DFT results

With RPBE, we obtain for orthorhombic ZrWC (space group Ima2, orthorhombic) a density of states N(E) averaged over approximately EF ± 0.2 eV of 0.493 states/eV per atom. With GGA-PBEsol, we obtain for cubic lutetium pyrogermanate (Lu2Ge2O7) (space group Fd-3m, cubic) (at the lattice parameters of Lu2Zr2O7) a Poisson's ratio νH in the Hill approximation of 0.204, a longitudinal wave velocity of the polycrystalline aggregate of 5.109 km s⁻¹, a transverse elastic wave velocity in the polycrystal of 3.115 km s⁻¹ and a Debye temperature from elastic constants of 440.4 K. Calculations on rhombohedral ordered CoSi0.25Ge0.75 (space group R3, rhombohedral) with MACE-MPA-0 (machine-learned potential) (remark: without LO-TO splitting) yield a top zone-centre optical mode of 371 cm^-1. With DFT-LDA, we obtain for trigonal In2AlAs3 (space group P3m1, trigonal) an elastic stiffness constant C33 of 121.9 GPa, an elastic stiffness constant C44 of 28.06 GPa, a Poisson's ratio νH in the Hill approximation of 0.285, a Vickers hardness (empirical model) of 4.837 GPa, a longitudinal wave velocity of the polycrystalline aggregate of 4.539 km s⁻¹ and a transverse elastic wave velocity in the polycrystal of 2.489 km s⁻¹. With SevenNet-0 (machine-learned potential), we obtain for Au3Ag4In5 (space group Cm) (-2.25% biaxial strain in the (010) plane, other dimensions held) an energy difference ΔE with respect to the unstrained lattice of 9.878 meV atom⁻¹ and an average in-plane stress (σxx + σyy)/2 (tensile > 0) of -3.599 GPa. Calculations on orthorhombic dimolybdenum carbide (ε_biax = +1% in the (001) plane, all other strains zero) with MACE-MPA-0 (machine-learned potential) yield an energy difference ΔE with respect to the unstrained lattice of 5.265 meV atom⁻¹ and an average in-plane stress (σxx + σyy)/2 (tensile > 0) of 6.671 GPa. With PET-OMat-S (machine-learned potential), we obtain for monoclinic yttrium oxyorthogermanate (Y2GeO5) (space group C2/c, monoclinic) ((100) plane strained biaxially by -1.2%) a V/N of 14.3 Å³ per atom. In experiments on unstrained Y2GeO5 (C2/c), the volume is 14.09 Å³/atom (300 K, diffraction). Calculations on rhombohedral PbSnSSe (space group R3m, rhombohedral) ((0001) plane strained biaxially by +0.8%) with DFT-LDA yield an energy difference ΔE with respect to the unstrained lattice of 0.860 meV atom⁻¹ and an average in-plane stress (σxx + σyy)/2 (tensile > 0) of 0.666 GPa. With GGA-PBE, we obtain for hexagonal cadmium antimonide (CdSb) (space group P6_3mc, hexagonal) a ρ of 5.870 g/cm3, a ⟨dNN⟩ of 2.792 Å, a unit cell dimension a of 4.214 Å, a c of 8.616 Å and a smallest separation between any cadmium atom and another atom of 2.792 Å. In the lab, CdSb (Pbca) shows a density of 6.92 g/cm³ (300 K). Calculations on 3C-aluminum nitride (-0.75% uniaxial deformation along [111]) with GW (G0W0 from PBE) yield a calculated bandgap of 4.67 eV. Experimentally, unstrained AlN (zinc blende, F-43m) has a band gap of 5.34 eV (indirect). With GGA-PBEsol, we obtain for monoclinic Ge3TiO8 (space group C2/m, monoclinic) a calculated bandgap of 1.67 eV. Calculations on Co10Pd5Ni (space group Pm) (+2% uniaxial strain along [001]) with SevenNet-0 (machine-learned potential) yield a V/N of 12.6 Å³ per atom. Calculations on trigonal MgCdZnTe3 (space group P3m1, trigonal) ((0001) plane strained biaxially by -0.5%) with GGA-PBEsol yield a harmonic average of the effective mass of holes over crystal directions of 0.215 m_e. Calculations on cubic LiPb2ReO6 (space group Fm-3m, cubic) with GGA-PBEsol yield a bulk elastic modulus of 108 GPa. With GGA-PBE, we obtain for tetragonal La2CoIn5Ga5 (space group I-4m2, tetragonal) ((100) plane strained biaxially by -1%) a density of states N(E) averaged over approximately EF ± 0.4 eV of 0.386 states/eV per atom, an energy difference ΔE with respect to the unstrained lattice of 1.065 meV atom⁻¹ and an average in-plane stress (σxx + σyy)/2 (tensile > 0) of -0.746 GPa. With PBE+D3(BJ), we obtain for orthorhombic AlPSe4 (space group I222, orthorhombic) a harmonic average of the effective mass of holes over crystal directions of 1.161 m_e.